NaHTe (C2) | PBEsol+SOC | effective mass of electrons 0.42 m_e
LaRh2Zn3 (P6/mmm) | DFT-r2SCAN | V/N 17.5 Å³ per atom
ordered In0.2Al0.8N (R-3m), ε_biax = -0.8% in the (0001) plane | mTASK | calculated E_gap 4.39 eV [experiment: In0.2Al0.8N (alloy, P63mc): band gap = 4.24 eV (film, along c, 300 K, spectroscopic ellipsometry)]
Fr2ZnH4 (I4/mmm) | SOGGA | lowest optical-branch frequency at the BZ center (negative for an imaginary mode) -335.6 cm^-1 | orientationally averaged electronic relative permittivity ε_r,∞ 5.707 | n_∞ (orientational average) 2.389
In3GaP3As (Pm), -2.25% biaxial strain in the (001) plane, other dimensions held | DFT-HSE06 | calculated E_gap 1.39 eV
InGa5Se5S (Cm) | MS-B86bl | calculated E_gap 1.25 eV
V2BC (Amm2) | DFT-PBEsol | lowest optical-branch frequency at the BZ center (negative for an imaginary mode) 273.4 cm^-1
VZnAl2 (I-4m2) | PET-OMat-S (machine-learned potential) | second-order elastic constant C44 90.64 GPa | isotropic Poisson ratio (VRH) 0.220 | longitudinal wave velocity of the polycrystalline aggregate 6.683 km s⁻¹ | speed of sound (shear waves, polycrystal) 4.003 km s⁻¹ | Debye temperature from elastic constants 540.0 K
K3Lu3Se2S4 (C2/m) | DFT-PBEsol | ε_s 12.6
CaScTaCu2 (I-4m2) | optB88-vdW (remark: doubtful: it relaxed to a cell whose proportions differ from the given one's by over 8%) | V/N 20.2 Å³ per atom
ZrSi2CGe2 (Imm2), ε_biax = +1.5% in the (100) plane | PET-OMat-S (machine-learned potential) | E_strain 4.630 meV per atom | mean in-plane stress (negative in compression) 2.558 GPa
MgZn2In2Se6 (P1) | DFT-HSE06 | calculated E_gap 1.89 eV
InGaS2 (Pmn21), -0.8% uniaxial strain along [010] | DFT-PBEsol (remark: doubtful: it relaxed to a cell whose proportions differ from the given one's by over 8%) | calculated lowest direct bandgap 1.732 eV
LiHfNO (P-6m2) | DFT-PBEsol | reciprocal of the direction-averaged inverse hole effective mass 1.222 m_e | shear modulus (VRH average) 69.35 GPa | Hill-averaged Young's modulus 183.9 GPa | second-order elastic constant C11 236.3 GPa | second-order elastic constant C12 185.3 GPa
Li2TlGaTe4 (I-4), under uniaxial strain of +1% in the [001] direction | DFT-r2SCAN | V/N 32.3 Å³ per atom
ordered Sn0.25Si0.75 (Pmmn), under uniaxial strain of -4.5% in the [010] direction, other dimensions fixed | DFT-PBEsol | E_strain 23.14 meV per atom | uniaxial stress σ (positive in tension) -7.143 GPa